BaSrTi$_2$O$_6$ (Pmm2), +0.8% uniaxial strain along [001] / DFT-PBEsol (remark: doubtful) / reciprocal of the direction-averaged inverse hole effective mass 1.175 m_0
MgCd2O3 (P3m1) / DFT-PBE / theoretical band gap 0.2 eV
Ru$_3$Ga$_4$ (C2/m) / PET-MAD-S 1.6 (machine-learned potential) / formation energy 0.0 eV/atom
NaLaFeTaO$_6$ (F$\bar{4}$3m) / RPBE / mean density of states in a window of roughly ±0.2 eV centred on E$_F$ 0.388 states/eV per atom / spin polarization ratio near the Fermi energy -100 % / highest spin moment of any atom 0.906 μB
Fe$_3$CoNi (R3m) / DFT-PBEsol / highest spin moment of any atom 2.234 μB
Sn$_2$GeSiO$_8$ (Cmmm) / DFT-r2SCAN / reciprocal of the direction-averaged inverse hole effective mass 1.407 m_0
MgZnO$_2$ (P3m1), -1% biaxial strain in the (0001) plane / DFT-PBE / theoretical minimum direct energy gap 1.551 eV [experiment: MgZnO2 (alloy, P63mc): band gap 4.5 eV (film)]
WMoTe$_4$, free-standing 2D crystal, +1.2% biaxial strain in its plane / PET-MAD-S 1.6 (machine-learned potential) / total energy per atom referenced to zero strain 3.260 meV per atom / mean in-plane 2D stress (positive = tensile) 1.181 N/m
KLaTa$_2$O$_6$ (P4/mmm) / DFT (LDA) / mean density of states in a window of roughly ±0.2 eV centred on E$_F$ 0.272 states/eV per atom
wurtzite CdTe (P6$_3$mc), -3% biaxial strain in the (0001) plane / DFT-PBE (remark: doubtful) / ε$_s$ 12 [experiment: unstrained CdTe (zincblende, F-43m): static permittivity 10.2 (300 K)]
gamma′-TiNi$_3$ / DFT-r2SCAN / cell volume per atom 11 Å^3/atom [experiment: TiNi3 (P63/mmc): volume 11.67 Å³/atom (diffraction)]
Ta$_5$TiC$_3$N$_3$ (Imm2) / DFT-PBEsol / mean density of states in a window of roughly ±0.4 eV centred on E$_F$ 0.442 states/eV per atom
GeSn$_3$Si$_2$N$_8$ (C2) / DFT-PBEsol / theoretical minimum direct energy gap 1.214 eV
rhombohedral Sb (R-3m) / DFT-PBEsol / T$_m$ 755.7 K [experiment: melting point 903.7 K (thermal analysis)]
B2 NiMn (Pm-3m), at 16 GPa / DFT-PBE / cell volume per atom 11 Å^3/atom [experiment: NiMn (Pm-3m) at ambient pressure: volume 13.23 Å³/atom (diffraction)]
Sr$_2$MnS$_4$ (I4/mmm), +3.6% biaxial strain in the (001) plane, other dimensions held / WC / net spin moment 0.5 μB/atom